Computed values

* Mg₂Ca₂AsS₂Cl (Imm2): PET-MAD-S 1.6 (machine-learned potential) minimum optical phonon frequency ω_min at the Γ point (imaginary modes negative) -90.23 cm^-1
* Zn-La-Sn compound ZnLaSn (I4/mmm): SevenNet-0 (machine-learned potential) minimum optical phonon frequency ω_min at the Γ point (imaginary modes negative) 49.27 cm^-1
* NbS2 (R-3m): optB88-vdW minimum optical phonon frequency ω_min at the Γ point (imaginary modes negative) 201.0 cm^-1
* MgRh2O6 (P-31m): HSE06 minimum optical phonon frequency ω_min at the Γ point (imaginary modes negative) 166.0 cm^-1
* ordered Ta₀.₂Nb₀.₈ (I4/mmm): PBEsol minimum optical phonon frequency ω_min at the Γ point (imaginary modes negative) 60.34 cm^-1, phonon resistivity ρph perpendicular to c at room temperature 18.09 μΩ cm, phonon-limited resistivity along the c axis at room temperature 19.57 μΩ cm, electron-phonon coupling constant λ 1.237, electron mean free path at room temperature 2.563 nm [measured: Ta0.2Nb0.8 (alloy, Im-3m): electron–phonon coupling constant = 0.77 (by McMillan's formula, McMillan formula with mu*=0.13)]
* Y₂SiMoO₈ (I4̄), (001) biaxial strain, ε∥ = +2.4%, ε⊥ = 0: PBEsol minimum optical phonon frequency ω_min at the Γ point (imaginary modes negative) 97.09 cm^-1, one-third of the trace of the high-frequency dielectric tensor 4.716, long-wavelength index of refraction (isotropic average) 2.172, Δn (ne − no) -0.096
* W₂Mo₂Se₇S (Cm), uniaxial [001] strain of -1%: PET-MAD-S 1.6+D3(BJ) (machine-learned potential) minimum optical phonon frequency ω_min at the Γ point (imaginary modes negative) 19.26 cm^-1
* copper sulfide (CuS) (Pmmn): r²SCAN+D3(BJ) minimum optical phonon frequency ω_min at the Γ point (imaginary modes negative) 123.4 cm^-1
* Pd2PtAl (P4/mmm): LDA minimum optical phonon frequency ω_min at the Γ point (imaginary modes negative) 107.9 cm^-1
* Mo-Rh-Cu compound MoRhCu₂ (P4/mmm): SG4 minimum optical phonon frequency ω_min at the Γ point (imaginary modes negative) 138.4 cm^-1
* cadmium mercury zinc telluride (Cd₃HgZn₂Te₆) (Cm), (100) plane strained biaxially by +2%: HSE06 minimum optical phonon frequency ω_min at the Γ point (imaginary modes negative) 28.98 cm^-1
* Pb₂SiGe₂ (Cm): PET-OMat-S (machine-learned potential) minimum optical phonon frequency ω_min at the Γ point (imaginary modes negative) 11.81 cm^-1
* lanthanum cobalt oxide (La₆CoO₁₂) (R3̄): SevenNet-l3i5 (machine-learned potential) minimum optical phonon frequency ω_min at the Γ point (imaginary modes negative) -206.2 cm^-1
* Ba-Cu-Al compound BaCu₂Al (R3̄m), uniaxial [0001] strain of +0.75%: PET-MAD-S 1.6 (machine-learned potential) minimum optical phonon frequency ω_min at the Γ point (imaginary modes negative) 51.59 cm^-1
* orthorhombic AlAgO₂: SevenNet-0 (machine-learned potential) minimum optical phonon frequency ω_min at the Γ point (imaginary modes negative) 33.85 cm^-1
* magnesium cadmium mercury sulfide (Mg₂CdHg₄S₇) (R3m): r2SCAN minimum optical phonon frequency ω_min at the Γ point (imaginary modes negative) 16.79 cm^-1
* cinnabar (HgS) (P3₂21), (112̄0) plane strained biaxially by +0.8%: PBEsol+D3 minimum optical phonon frequency ω_min at the Γ point (imaginary modes negative) 42.79 cm^-1
* strontium bismuth oxide (Sr₄Bi₂O) (I4mm): PBEsol minimum optical phonon frequency ω_min at the Γ point (imaginary modes negative) 52.27 cm^-1
* BeCdHg3S5 (R3m): r2SCAN minimum optical phonon frequency ω_min at the Γ point (imaginary modes negative) 16.01 cm^-1
* Hf-Mn-Cu-Rh compound HfMnCuRh (F4̄3m): r2SCAN minimum optical phonon frequency ω_min at the Γ point (imaginary modes negative) 123.6 cm^-1
* GaAuSe₂O₈ (C2/m): PBEsol minimum optical phonon frequency ω_min at the Γ point (imaginary modes negative) -83.62 cm^-1, one-third of the trace of the high-frequency dielectric tensor 3.713, long-wavelength index of refraction (isotropic average) 1.927
* Hg5ZnSe2Te4 (P3m1), on the lattice of Cd5ZnSe2Te4: r2SCAN minimum optical phonon frequency ω_min at the Γ point (imaginary modes negative) 14.21 cm^-1
* TaFeCSe₂ (P3m1): BEEF-vdW minimum optical phonon frequency ω_min at the Γ point (imaginary modes negative) 99.73 cm^-1
* Ti-Pd compound Ti₅Pd (Cmmm), uniaxial [100] strain of +2%: r2SCAN minimum optical phonon frequency ω_min at the Γ point (imaginary modes negative) 52.48 cm^-1